{"compound": "Sn3O4", "space_group": "#55", "measured": "Sn3O4 (phase not stated): band gap = 2.9 eV (approximate value)", "method": "DFT-HSE06", "calculated band-gap energy [eV]": 1.68}
{"compound": "BaSbO3", "space_group": "#12", "system": "uniaxial strain ∥ [001]: +1.5%", "measured": "unstrained BaSbO3 (breathing-distorted cubic perovskite, Fm-3m): smallest direct gap = 2.54 eV (powder, 300 K, diffuse reflectance spectroscopy)", "method": "DFT-PBEsol", "calculated band-gap energy [eV]": 0.57}
{"compound": "Co2Zr2GeSb", "space_group": "#122", "method": "DFT-PBEsol", "mean density of states in a window of roughly ±0.4 eV centred on E_F [states/eV per atom]": 1.172}
{"compound": "Rh4VHf3", "space_group": "#139", "system": "in the Nb3VRh4 lattice", "method": "DFT-r2SCAN", "magnetization M [μB/atom]": 0.28}
{"compound": "PbInS3", "space_group": "#12", "method": "rev-vdW-DF2", "mean density of states in a window of roughly ±0.2 eV centred on E_F [states/eV per atom]": 0.171}
{"compound": "NbVRu3Sn2", "space_group": "R3m", "method": "AM05", "remark": "doubtful: it includes the strain energy of another functional's geometry", "enthalpy of formation [eV atom⁻¹]": -0.20}
{"compound": "CdSiSbAs", "space_group": "#24", "method": "revM06", "calculated band-gap energy [eV]": 1.97}
{"compound": "CdCr2VO6", "space_group": "R3", "system": "R3 order with 38% unlike pairs", "method": "DFT-r2SCAN", "maximum local spin moment [μ_B]": 2.600}
{"compound": "SnInAu2", "space_group": "#6", "system": "Pm ordering, 0% unlike pairs", "method": "PET-OMat-S (machine-learned potential)", "volume per atom [Å³ per atom]": 23.9}
{"compound": "LaScNb2Si2", "space_group": "Ima2", "method": "DFT-HSE06", "calculated band-gap energy [eV]": 0.00}
{"compound": "Rb2HgF6", "space_group": "Fm-3m", "method": "PET-MAD-S 1.6 (machine-learned potential)", "incompressibility [GPa]": 17}
{"compound": "ReAg2F6", "space_group": "#164", "method": "AM05", "conduction-band effective mass [m_0]": 0.51}
{"compound": "Al5FeTi4", "space_group": "#123", "method": "WC", "mean density of states in a window of roughly ±0.2 eV centred on E_F [states/eV per atom]": 0.894}
{"compound": "CaSiN2", "space_group": "#122", "method": "SCAN+rVV10", "enthalpy of formation [eV atom⁻¹]": -1.53}
{"compound": "MoCo3Si5", "space_group": "P3m1", "system": "on the lattice of MoPt3Si5", "method": "DFT-PBEsol", "remark": "doubtful: a control may not isolate what it is meant to, or may not be quite as described", "mean density of states in a window of roughly ±0.2 eV centred on E_F [states/eV per atom]": 0.434, "C11 [GPa]": 137.3, "C12 [GPa]": -5.82, "C13 [GPa]": -112.8, "C33 [GPa]": -275.7, "C44 [GPa]": 17.25}
{"compound": "Co3Pd2Ge3", "space_group": "P3m1", "method": "MACE-MPA-0 (machine-learned potential)", "wavenumber of the lowest-lying optical phonon at the Brillouin zone centre (negative if imaginary) [cm^-1]": 41.40}
{"compound": "Se", "space_group": "#15", "system": "at 4 gigapascals", "measured": "Se (P3221) at ambient pressure: smallest direct gap = 1.95 eV (at an unstated temperature)", "method": "PBEsol+D3", "calculated E_g^dir [eV]": 0.267}
{"compound": "HgLi2SiS2Se2", "space_group": "#42", "method": "DFT (LDA)", "volume per atom [Å³ per atom]": 21.2}
{"compound": "WCo2Si3", "space_group": "#115", "method": "DFT-r2SCAN", "remark": "doubtful: the gap is so narrow that the bands may be inverted", "conduction-band effective mass [m_0]": 0.37}
{"compound": "ordered Cs0.5Na0.5O", "space_group": "#15", "method": "evGW0@r2SCAN", "calculated E_g^dir [eV]": 4.506}
{"compound": "AgPt8", "space_group": "#139", "method": "DFT-HSE06", "calculated band-gap energy [eV]": 0.00}
{"compound": "CS2", "space_group": "#136", "system": "under biaxial strain of +1.5% in the (001) plane", "method": "HSE06+D3", "calculated band-gap energy [eV]": 4.13}
{"compound": "NiAgPd2In2", "space_group": "P3m1", "system": "+2% biaxial strain in the (11-20) plane, other dimensions held", "method": "PET-MAD-S 1.6 (machine-learned potential)", "strain-induced change in total energy [meV atom⁻¹]": 10.40, "average in-plane normal stress (+ tensile, − compressive) [GPa]": 4.855}
{"compound": "Sn2Al4FeSc2", "space_group": "#139", "method": "MACE-MPA-0 (machine-learned potential)", "volume per atom [Å³ per atom]": 18.8}